Calculations on CdMg3Te4 (space group Pmm2) with DFT (PBEsol) (remark: without LO-TO splitting) yield a maximum zone-center phonon frequency (no LO-TO splitting) of 272 cm-1. With DFT (r2SCAN), we obtain for D022 niobium trialuminide (remark: without LO-TO splitting) a maximum zone-center phonon frequency (no LO-TO splitting) of 367 cm-1. Calculations on La5P4Sb (space group Immm) with PET-OMat-S (machine-learned potential) (remark: without LO-TO splitting) yield a maximum zone-center phonon frequency (no LO-TO splitting) of 253 cm-1. With DFT (PBEsol), we obtain for orthorhombic antimony(III) oxide (space group Pccn) (-2.25% [001] uniaxial strain) (remark: without LO-TO splitting) a maximum zone-center phonon frequency (no LO-TO splitting) of 654 cm-1. Experiment gives unstrained Sb2O3 (Pccn) a highest zone-centre phonon of 683 cm⁻¹ (by Raman scattering). With DFT (r2SCAN), we obtain for orthorhombic Gd4PtHg2Ga (space group Pmmm) (-0.75% [010] uniaxial strain) (remark: without LO-TO splitting) a maximum zone-center phonon frequency (no LO-TO splitting) of 146 cm-1. Calculations on tetragonal BaMoS4 (space group I41/a) with DFT (PBEsol) (remark: without LO-TO splitting) yield a maximum zone-center phonon frequency (no LO-TO splitting) of 493 cm-1. With PET-OMAD-S (machine-learned potential), we obtain for rhombohedral Sr8InN4 (space group R-3m) (remark: without LO-TO splitting) a maximum zone-center phonon frequency (no LO-TO splitting) of 380 cm-1. Calculations on Cs4RbAuO2Te (space group P4/mmm) with SevenNet-0 (machine-learned potential) (remark: without LO-TO splitting) yield a maximum zone-center phonon frequency (no LO-TO splitting) of 542 cm-1. Calculations on Sn3As4 (space group P-43m) with MACE-MPA-0+D3(BJ) (machine-learned potential) (remark: without LO-TO splitting) yield a maximum zone-center phonon frequency (no LO-TO splitting) of 210 cm-1. Calculations on rhombohedral Na2ZnMnCl6 (space group R3) with PET-OMat-S (machine-learned potential) (remark: without LO-TO splitting) yield a maximum zone-center phonon frequency (no LO-TO splitting) of 261 cm-1. With DFT (PBEsol), we obtain for cubic NaBaZnBi (space group F-43m) (remark: without LO-TO splitting) a maximum zone-center phonon frequency (no LO-TO splitting) of 125 cm-1. With DFT (r2SCAN), we obtain for cubic MgNbFeAl (space group F-43m) (remark: without LO-TO splitting) a maximum zone-center phonon frequency (no LO-TO splitting) of 393 cm-1. With DFT (PBEsol), we obtain for tetragonal MgSn4S2Te3 (space group I4/mmm) (remark: without LO-TO splitting) a maximum zone-center phonon frequency (no LO-TO splitting) of 190 cm-1. Calculations on hexagonal ZrNbGa4 (space group P6/mmm) with PET-OMat-S (machine-learned potential) (remark: without LO-TO splitting) yield a maximum zone-center phonon frequency (no LO-TO splitting) of 218 cm-1. With PET-OMat-S (machine-learned potential), we obtain for Fe2RuAl3 (space group P4/mmm) (remark: without LO-TO splitting) a maximum zone-center phonon frequency (no LO-TO splitting) of 336 cm-1. Calculations on cubic ZrPdPtTl (space group F-43m) with SevenNet-0 (machine-learned potential) (remark: without LO-TO splitting) yield a maximum zone-center phonon frequency (no LO-TO splitting) of 111 cm-1. Calculations on C10H4Br2N4S4 (space group P21/c) (at 2 GPa) with rVV10 (remark: without LO-TO splitting) yield a maximum zone-center phonon frequency (no LO-TO splitting) of 3170 cm-1. With SevenNet-l3i5 (machine-learned potential), we obtain for monoclinic Ni2CuAl5 (space group P2) (remark: without LO-TO splitting) a maximum zone-center phonon frequency (no LO-TO splitting) of 447 cm-1. With MACE-MPA-0 (machine-learned potential), we obtain for tetragonal Ni5PbGe (space group P4/mmm) (remark: without LO-TO splitting) a maximum zone-center phonon frequency (no LO-TO splitting) of 273 cm-1. Calculations on PtHgF6 (space group R-3) with SevenNet-l3i5+D3(BJ) (machine-learned potential) (remark: without LO-TO splitting) yield a maximum zone-center phonon frequency (no LO-TO splitting) of 579 cm-1. With DFT (r2SCAN), we obtain for a nanosheet of SnS2 (tin(IV) sulfide) (remark: without LO-TO splitting) a maximum zone-center phonon frequency (no LO-TO splitting) of 361 cm-1. With DFT (PBEsol), we obtain for orthorhombic TaTiCo3Al3 (space group Pmm2) (remark: without LO-TO splitting) a maximum zone-center phonon frequency (no LO-TO splitting) of 396 cm-1. Calculations on tetragonal Ti5Au (space group P4/mmm) with PET-OMat-S (machine-learned potential) (remark: without LO-TO splitting) yield a maximum zone-center phonon frequency (no LO-TO splitting) of 268 cm-1. With MACE-MPA-0 (machine-learned potential), we obtain for orthorhombic V3NbMn4 (space group Pmmm) (remark: without LO-TO splitting) a maximum zone-center phonon frequency (no LO-TO splitting) of 311 cm-1. Calculations on tetragonal CHN (space group I4mm) (at p = 0.5 GPa) with r²SCAN+D3(BJ) (remark: without LO-TO splitting) yield a maximum zone-center phonon frequency (no LO-TO splitting) of 3200 cm-1. With MACE-MPA-0 (machine-learned potential), we obtain for Fe3Co2Ni (space group P-3m1) (remark: without LO-TO splitting) a maximum zone-center phonon frequency (no LO-TO splitting) of 233 cm-1. With r²SCAN+D3(BJ), we obtain for C20H10N2 (space group P-1) (at 1.5 GPa) (remark: without LO-TO splitting) a maximum zone-center phonon frequency (no LO-TO splitting) of 3238 cm-1. With DFT (PBEsol), we obtain for orthorhombic ZnHgSeTe (space group Pmm2) (remark: without LO-TO splitting) a maximum zone-center phonon frequency (no LO-TO splitting) of 185 cm-1. With DFT (PBEsol), we obtain for tetragonal Ta2MnFeIr2Al2 (space group P-4m2) (remark: without LO-TO splitting) a maximum zone-center phonon frequency (no LO-TO splitting) of 348 cm-1. With MACE-MPA-0 (machine-learned potential), we obtain for monoclinic Sn3Sb2Se3Te3 (space group C2/m) (remark: without LO-TO splitting) a maximum zone-center phonon frequency (no LO-TO splitting) of 129 cm-1. With PET-OMat-S (machine-learned potential), we obtain for rhombohedral TiCuB (space group R3m) (remark: without LO-TO splitting) a maximum zone-center phonon frequency (no LO-TO splitting) of 959 cm-1. With SevenNet-0 (machine-learned potential), we obtain for RbAuF6 (space group R-3) (remark: without LO-TO splitting) a maximum zone-center phonon frequency (no LO-TO splitting) of 549 cm-1.